Calculated properties

Q: What does optB86b-vdW give for beta-InSe?
A: The atomic volume is 29.9 Å3/atom.

Task: estimate the SevenNet-l3i5 (machine-learned potential) result for Ba2PbTiO6 (Fm-3m).
Answer: atomic volume 14.7 Å3/atom

Q: What does PET-OMat-S (machine-learned potential) give for ordered Ga0.8Al0.2P (Imm2) (ε_biax = -1% in the (010) plane)?
A: The atomic volume is 20.6 Å3/atom.

Task: estimate the DFT-PBEsol result for LaFeAl2O6 (P4/mmm) (remark: not the ground state).
Answer: atomic volume 10.1 Å3/atom

Experiment gives AgCd (Pm-3m) a volume of 18.46 Å³/atom (diffraction).
Task: estimate the PBE+D3 result for CsCl-type AgCd.
Answer: atomic volume 19.1 Å3/atom

Measurements on unstrained NaCuSe (P4/nmm) find a volume of 19.11 Å³/atom (diffraction).
Task: estimate the PBEsol+D3(BJ) result for NaCuSe (P4/nmm) (+2.4% [110] uniaxial strain).
Answer: atomic volume 17.4 Å3/atom

In experiments on MgAg (Pm-3m), the volume is 18.16 Å³/atom (diffraction).
Q: What does PET-MAD-S 1.6 (machine-learned potential) give for B2 MgAg (Pm-3m)?
A: The atomic volume is 18.0 Å3/atom.

Task: estimate the SevenNet-l3i5+D3(BJ) (machine-learned potential) result for WSnS4 (P-6m2).
Answer: atomic volume 19.4 Å3/atom

Task: estimate the PET-OMat-S (machine-learned potential) result for TiMoN2 (R-3m).
Answer: atomic volume 9.8 Å3/atom

Task: estimate the PET-OMAD-S (machine-learned potential) result for GeTaCSn (P3m1).
Answer: atomic volume 18.0 Å3/atom

Experimentally, ZrO2 (P21/c) has a volume of 11.74 Å³/atom (diffraction).
Task: estimate the SevenNet-0 (machine-learned potential) result for ZrO2 (Pbcn).
Answer: atomic volume 13.2 Å3/atom

Q: What does DFT-PBE give for TaTiSi2 (Pmmm)?
A: The atomic volume is 15.3 Å3/atom.

Q: What does DFT-PBE give for HfWMo2N4 (P2/m) (at p = 6 GPa)?
A: The atomic volume is 10.4 Å3/atom.

Q: What does DFT-PBE give for KLaRu2Se6 (P4/mmm)?
A: The atomic volume is 24.2 Å3/atom.

Task: estimate the PET-OMAD-S (machine-learned potential) result for Ta3Nb3Pb2 (R32) (+2.4% biaxial strain in the (0001) plane).
Answer: atomic volume 18.9 Å3/atom

Task: estimate the DFT-r2SCAN result for Y4MgZnS8 (F-43m) (-0.75% uniaxial strain along [111]).
Answer: atomic volume 24.0 Å3/atom

Q: What does r2SCAN+D3(BJ) give for WSeTe (P6_3mc) (ε_biax = -0.75% in the (0001) plane)?
A: The atomic volume is 22.5 Å3/atom.

Q: What does PET-MAD-S 1.6 (machine-learned potential) give for ZnSnBi2 (R3m)?
A: The atomic volume is 34.6 Å3/atom.

Q: What does GFN1-xTB (tight binding) give for B2NP (Pmm2) (remark: doubtful)?
A: The atomic volume is 11.8 Å3/atom.

Experimentally, unstrained NdTaO4 (C2/c) has a volume of 13.06 Å³/atom (diffraction).
Q: What does PET-OMat-S (machine-learned potential) give for M′-type NdTaO4 (ε_biax = -2% in the (010) plane)?
A: The atomic volume is 13.3 Å3/atom.

Q: What does DFT-PBEsol give for tetragonal Cu2CdGeSe4 (ε_biax = +0.75% in the (110) plane)?
A: The atomic volume is 22.9 Å3/atom.

Q: What does MACE-MPA-0 (machine-learned potential) give for YGa2AlAs4 (Pm)?
A: The atomic volume is 26.1 Å3/atom.

When Re3B (Cmcm) at ambient pressure is measured, the volume is 12.21 Å³/atom (diffraction).
Q: What does PBE+rVV10L give for Re3B (Cmcm) (at 12 GPa)?
A: The atomic volume is 12.1 Å3/atom.

Q: What does DFT-PBE give for MgZn2Se3 (P3m1) (at p = 2 GPa)?
A: The atomic volume is 23.8 Å3/atom.

Task: estimate the DFT-PBE result for Ti4WC5 (R-3m) (ε_biax = -0.8% in the (0001) plane).
Answer: atomic volume 10.1 Å3/atom

Q: What does MACE-MPA-0 (machine-learned potential) give for TiCo2Al (P4/mmm) (ε_biax = +1% in the (110) plane)?
A: The atomic volume is 12.4 Å3/atom.

Task: estimate the DFT-PBE result for In5AlN6 (R3) (-2.4% biaxial strain in the (0001) plane).
Answer: atomic volume 14.5 Å3/atom

Q: What does DFT (LDA) give for PbSnO2 (Cmc21) (at 1.5 GPa)?
A: The atomic volume is 16.4 Å3/atom.

Task: estimate the DFT-PBE result for Fe2CoMn (R3m) (remark: doubtful).
Answer: atomic volume 10.9 Å3/atom

Task: estimate the DFT-PBEsol result for ordered Cd0.75Hg0.25Te (P-43m) (at p = 2 GPa).
Answer: atomic volume 32.9 Å3/atom

Experiment gives MgGeO3 (C2/c) at ambient pressure a volume of 10.88 Å³/atom (293 K, diffraction).
Task: estimate the SevenNet-l3i5 (machine-learned potential) result for MgGeO3 (I4/mcm) (at 5 GPa).
Answer: atomic volume 9.6 Å3/atom

Measurements on unstrained ScAuGe (P63mc) find a volume of 18.34 Å³/atom (diffraction).
Task: estimate the PET-OMAD-S (machine-learned potential) result for ScAuGe (P6_3mc) (ε_biax = +1% in the (11-20) plane).
Answer: atomic volume 18.3 Å3/atom